First-principles data

Compound & Space group & Case & Functional & Remark & Result & expt. \\
\hline
KNa6VO6 & R-3m & - & PBE+U & - & atomic volume 13.7 A^3/atom & - \\
monoclinic nickel diphosphide & C2/c & +0.8% biaxial strain in the (100) plane & DFT (LDA) & - & E(ε) − E(0) 2.546 meV atom⁻¹; avg. in-plane stress (+ = tension) 3.630 GPa & - \\
ordered GaP0.8As0.2 & Imm2 & - & HSE06@PBE & - & calculated energy band gap 2.08 eV & GaP0.8As0.2 (alloy, F-43m): band gap = 2.2 eV (300 K) \\
Ta3TiC4 (tantalum titanium carbide) & Pmmm & +3% uniaxial strain along [010] & DFT-PBE & - & longest center-to-vertex distance in the C coordination polyhedron 2.293 angstrom; mean ε_trans -0.375 % & - \\
ordered CdS0.25Te0.5Se0.25 & Pmm2 & - & MACE-MPA-0 (machine-learned potential) & - & atomic volume 32.2 A^3/atom & - \\
CuAl5 & R-3c & - & DFT-PBE & - & density of electronic states g(E) within roughly 0.4 eV on either side of the Fermi level 0.441 states/eV per atom & - \\
Mg14ZnIn & Amm2 & - & DFT-PBE & - & D_calc 2.423 g/cm^3; average nearest-neighbour interatomic distance 3.104 angstrom; unit-cell parameter a 10.18 angstrom; unit-cell edge length b 6.371 angstrom; unit cell dimension c 11.00 angstrom; ⟨d_NN⟩ (In site, 12-fold coordination) 3.147 angstrom & - \\
BiInBr6 (bismuth indium bromide) & - & two-dimensional structure, +4.8% biaxial strain in its plane & hybrid DFT (HSE06) & - & E_vac − E_CBM 3.93 eV & - \\
Si2GeO6 & C2 & +1.6% biaxial strain in the (010) plane & rigid-ion Morse (force field) & - & atomic volume 14.2 A^3/atom & - \\
ordered W0.75Mo0.25 & P2/m & -0.75% uniaxial strain along [100] & DFT-PBEsol & - & longest center-to-vertex distance in the W coordination polyhedron 2.732 angstrom; mean ε_trans 0.228 % & - \\
Sr2HgCrS4 (strontium mercury chromium sulfide) & P4/mmm & - & DFT-PBE & - & max. atomic spin moment m_s 3.662 Bohr magnetons & - \\
zinc-blende InAs & F-43m & +0.75% biaxial strain in the (110) plane & DFT-PBE & - & atomic volume 29.7 A^3/atom & unstrained InAs (F-43m): volume = 27.79 Å³/atom (diffraction) \\
CeLaSb2Te2 & P4mm & -1.5% uniaxial strain along [100] & PBE+D3 & doubtful & density of electronic states g(E) within roughly 0.2 eV on either side of the Fermi level 1.043 states/eV per atom; spin polarization near the Fermi level 73.48 % & - \\
MgZnO2 & R-3m & -2.4% uniaxial strain along [1-100] & rigid-ion Morse (force field) & - & E(ε) − E(0) 4.734 meV atom⁻¹; uniaxial stress (tension positive) -6.823 GPa & - \\
NbRuCoAl & P4mm & -1% uniaxial strain along [001] & DFT-PBE & - & calculated energy band gap 0.00 eV & - \\
intermetallic NiZnSn2 & P-3m1 & - & SevenNet-l3i5 (machine-learned potential) & - & Voigt–Reuss–Hill shear modulus 21.86 GPa; Hill Young's modulus E_H 58.91 GPa; C11 88.04 GPa; C12 49.79 GPa; C13 45.33 GPa; C33 129.8 GPa & - \\